Benchmark for Na5GeAs3 (P21/c)

Volume: calculated: DFT (r2SCAN) 23.26 Å³/atom | lab: 23.53 Å³/atom (diffraction)